First-principles data

Within DFT (r2SCAN), Lu1 Os2 (Fd-3m) is found to have a crystal density of 17.76 g/cc, an E_coh of 7.20 eV/atom and an electronic density of states at the Fermi level N(EF) of 1.01 per eV per atom.

CuBeAs (P4/nmm) was studied in DFT (r2SCAN), where its crystal density equals 5.82 g/cc and its E_coh equals 3.56 eV/atom.

Within r2SCAN+U, Mo1 O6 Sr2 Zn1 (P2_1/c) is found to have a crystal density of 5.78 g/cc and a formation energy ΔEcp relative to the most competing phases of -1 meV/atom.

Be1 Fe2 Mn4 Si2 (Amm2) was studied in DFT (r2SCAN), where its cell volume per atom equals 12.1 Å³ per atom.

Within r2SCAN+U, Ba4 Mn2 Nb2 O11 (C2/m) is found to have a cell volume per atom of 14.7 Å³ per atom.

Measurements on Sn (gray, Fd-3m) find a formation enthalpy of -0.5 kcal/mol, or -0.0217 eV/atom (298 K). Sn (Cmmm) was studied in DFT (r2SCAN), where its formation energy per atom equals 0.05 eV/atom.

Within hybrid DFT (HSE06), Cl6 K2 Th1 (P-3) is found to have a calculated VBM–CBM gap of 6.11 eV.

Ag2 As4 Ba1 (I4/mmm) was studied in HSEsol, where its cell volume per atom equals 25.4 Å³ per atom.

Within DFT (PBE), Ni7 Rh1 V2 (Pm) is found to have a calculated VBM–CBM gap of 0.00 eV.

Cd2(CN2)Cl2 (C2/m) was studied in DFT (r2SCAN), where its B0 equals 61 GPa.

Experiment gives MgSiAs2 (I-42d) an optical gap of 1.83 eV (at an unstated temperature). Within HSEsol, chalcopyrite MgSiAs2 is found to have a calculated VBM–CBM gap of 1.70 eV.

Within DFT (r2SCAN), MgZnSi2P4 (P2221) is found to have a net magnetic moment μ of 0.00 Bohr magnetons per atom.